{"compound": "LiMg₂Ir₃Ni₃Ga₃", "space_group": "Imm2, No. 44", "method": "r²SCAN", "average volume per atom [Å^3/atom]": 13.0}
{"compound": "Cr₃MnAl₂", "space_group": "P4mm, No. 99", "method": "MACE-MPA-0 (machine-learned potential)", "average volume per atom [Å^3/atom]": 12.5}
{"compound": "ordered NaIn₀.₅Ga₀.₅H₂", "space_group": "Amm2, No. 38", "system": "+2.4% [001] uniaxial strain", "method": "PET-OMat-S (machine-learned potential)", "lowest optical phonon frequency at Γ (imaginary shown as negative) [cm⁻¹]": 49.35}
{"compound": "MoSi2-type Zr2Pd", "space_group": "I4/mmm", "system": "+1.5% shear strain between [110] and [001]", "method": "HSE", "lowest optical phonon frequency at Γ (imaginary shown as negative) [cm⁻¹]": 112.0}
{"compound": "K₂SnHfSe₄", "space_group": "P2/m, No. 10", "system": "+2.25% [100]/[010] shear strain", "method": "HISS+SOC", "theoretical bandgap [eV]": 0.73}
{"compound": "wurtzite GaN", "space_group": "P6₃mc, No. 186", "method": "r²SCAN", "κl,avg (300 K) [W/m-K]": 232.1, "phonon thermal conductivity κph in the plane normal to c at 300 K [W/m-K]": 234.4, "lattice thermal conductivity κL along c at 300 K [W/m-K]": 227.7, "direction-averaged lattice contribution to the thermal conductivity at 300 K with every element isotopically pure [W/m-K]": 317.6, "experimental value": "thermal conductivity = 210 W/(m K) (hexagonal), thermal conductivity = 2 W/(cm K) (single crystal, 1e+18 carriers per cm³, in the basal plane, 298 K, n-type, laser flash), thermal conductivity = 2 W/(cm K) (single crystal, 1e+18 carriers per cm³, along c, 298 K, n-type, laser flash)"}
{"compound": "HfTi₂Ru₃Al₆", "space_group": "Imm2, No. 44", "method": "PET-MAD-S 1.6 (machine-learned potential)", "Hill-averaged shear modulus GH [GPa]": 55.91, "VRH Young's modulus [GPa]": 150.5, "highest zone-center phonon frequency of the computed cell [cm⁻¹]": 393.6, "mixing enthalpy with respect to F-43m TiRuAl₂ and F-43m HfRuAl₂ [meV per atom]": -0.101, "Poisson's ratio (Hill)": 0.346, "longitudinal wave velocity of the polycrystalline aggregate [km s⁻¹]": 5.875}
{"compound": "CO₂", "space_group": "I-4m2, No. 119", "method": "r²SCAN", "remark": "without LO-TO splitting", "highest-frequency Γ mode without LO–TO splitting [cm⁻¹]": 1250, "experimental value": "CO2 (alpha-CO2 (cubic), Pa-3): highest zone-centre phonon = 2344 cm⁻¹ (film, 65 K, infrared transmission spectroscopy)"}